Calculated properties

- Zn2OS [I-42d, no. 122]: MACE-MPA-0 (machine-learned potential) elastic stiffness coefficient c44 51.62 GPa, Hill-averaged Poisson ratio 0.329, longitudinal sound velocity v_l (polycrystalline) 5.260 km s⁻¹, shear sound speed (polycrystalline) 2.657 km s⁻¹, θ_D^el 353.6 K
- Au [Fm-3m]: PBEsol elastic stiffness coefficient c44 35.22 GPa, Hill-averaged Poisson ratio 0.435, longitudinal sound velocity v_l (polycrystalline) 3.279 km s⁻¹, shear sound speed (polycrystalline) 1.114 km s⁻¹, θ_D^el 146.7 K [lab value: C44 = 42 GPa (fcc, 298 K), Poisson's ratio = 0.42, longitudinal speed of sound = 3.24 km/s (polycrystal, 295 K), transverse speed of sound = 1.2 km/s (polycrystal, 295 K), Debye temperature = 165 K (low-temperature value)]